GeLi2PbS2SeTe (Cm) by r2SCAN meta-GGA (remark: doubtful) -> hole conductivity effective mass (directional harmonic mean) 0.782 mₑ
AlGa2NSb2 (I-4m2) by DFT-LDA -> volume 19 Å3/atom
CMgN2 (Pnma) by PET-OMat-S (machine-learned potential) -> mean phonon thermal conductivity κph at a temperature of 300 K 9.165 W/mK, Tr(κL)/3 at 300 K with zero isotopic mass variance 9.380 W/mK
Ag2Au2O4PbSn (C2) by r2SCAN meta-GGA -> calculated electronic band gap 1.0 eV
Rb2ZnGeSe4 (I-42m), -3% biaxial strain in the (100) plane, other dimensions held by DFT (PBEsol) -> lowest q = 0 optical phonon frequency ν_opt (minus sign if imaginary) 52.77 1/cm, direction-averaged optical dielectric constant 6.041, long-wavelength refractive index n∞ averaged over polarisation directions 2.458
Ga2Se3 (Pbcn) by r2SCAN meta-GGA -> density of electronic states g(E) within roughly 0.4 eV on either side of the Fermi level 0.287 states/eV per atom
MgLaAg2 (R-3m) by WC -> volume 23 Å3/atom
AuGaTi (F-43m) by MS2 -> effective mass of electrons 0.66 mₑ
Al2Co3Tl (P4/mmm) by PET-OMat-S (machine-learned potential) -> ΔEf -0.1 eV atom⁻¹
CoPdNi4 (P2/m) by HSE06 hybrid DFT (remark: doubtful: the cell isn't fully relaxed) -> density of electronic states g(E) within roughly 0.4 eV on either side of the Fermi level 0.330 states/eV per atom, spin polarization ratio near the Fermi energy -38.66 %, largest local magnetic moment (spin contribution) 2.442 Bohr magnetons
As5B2Ga3 (Imm2) by rVV10 -> calculated electronic band gap 0.5 eV
O4SnZr (P212121) by N12 (remark: doubtful: it includes the strain energy of another functional's geometry) -> alloy formation enthalpy from the Pbca parent compounds ZrO2 and SnO2 15.24 meV atom⁻¹
CGe4Si2Sn (Pm) by r2SCAN meta-GGA -> ΔEf 0.4 eV atom⁻¹
BrC2NO (P-1), P = 1.5 GPa by HSE06+D3 -> lowest q = 0 optical phonon frequency ν_opt (minus sign if imaginary) 43.52 1/cm
InPdSn (F-43m) by MS-B86bl -> density of electronic states g(E) within roughly 0.2 eV on either side of the Fermi level 0.335 states/eV per atom, mean Fermi velocity ⟨vF⟩ 10.62 10⁵ m/s
S (P3221), +3.6% shear deformation between [1-100] and [11-20] by rVV10 (remark: without LO-TO splitting) -> ω_max(Γ) 472 1/cm [lab value: unstrained S (orthorhombic S8, Fddd): highest zone-centre phonon 470 cm⁻¹ (powder, Raman)]
AgBrCl (P21/m), [010] axis strained by +2%, remaining dimensions unchanged by r²SCAN+D3(BJ) -> density of electronic states g(E) within roughly 0.2 eV on either side of the Fermi level 0.755 states/eV per atom, strain energy 2.092 meV atom⁻¹, σ (uniaxial, tension positive) 1.219 GPa
Ag3KSe4Zr (P-43m), [110] axis strained by +1.6%, remaining dimensions unchanged by LAK -> calculated lowest direct bandgap 2.244 eV
Ag2CdGeSe4 (I-4) by vdW-DF3-opt1 -> volume 26 Å3/atom
GaZn3Zr2 (Pmm2) by DFT (PBEsol) (remark: without LO-TO splitting) -> ω_max(Γ) 263 1/cm
RaSSrTe (R3m), uniaxially strained by +2% along [0001] by r2SCAN meta-GGA -> lattice parameter a 4.658 Å, c lattice constant 23.72 Å, density 5.290 g/cm³, mean NN distance 3.246 Å, min. Sr–1NN distance 3.167 Å, maximum first-shell Sr–neighbour separation r_max 3.336 Å
MnPbPd2 (Fm-3m) by MACE-MPA-0 (machine-learned potential) (remark: without LO-TO splitting) -> ω_max(Γ) 144 1/cm
GeSiSn (P3m1) by HISS+SOC -> calculated lowest direct bandgap 0.190 eV
LaNi2ScSn2 (P-3m1), P = 3 GPa by r2SCAN meta-GGA -> calculated electronic band gap 0.0 eV
TiMo2Si2C5 (R3m) by PET-OMAD-S (machine-learned potential) -> ΔEf 0.1 eV atom⁻¹
AsNbPTa (Pmm2), -1% biaxial strain parallel to (001) by HSE06 hybrid DFT -> volume 16 Å3/atom
GePtZr (F-43m), -1.5% biaxial strain parallel to (001) by r2SCAN meta-GGA -> strain energy 6.005 meV atom⁻¹, average of the two in-plane principal stresses (tension taken as positive) -3.248 GPa
BaS3 (Cmcm) by DFT (PBEsol) (remark: without LO-TO splitting) -> ω_max(Γ) 486 1/cm
CuNO3 (R-3c) by r2SCAN meta-GGA -> ΔEf -0.3 eV atom⁻¹
stannite Cu2GeSe4Zn (I-42m), [100] axis strained by -3.6%, remaining dimensions unchanged by DFT-LDA -> strain energy 8.807 meV atom⁻¹, σ (uniaxial, tension positive) -3.820 GPa
As2B2BaO7 (R32), in the unit cell of BaSb2B2O7 by B1WC -> calculated electronic band gap 5.2 eV
Mg3Y6CuNi2 (Cmmm) by MACE-MPA-0 (machine-learned potential) -> transverse acoustic velocity vT in polycrystalline form 2.318 km s⁻¹, θD from elastic constants 267.8 K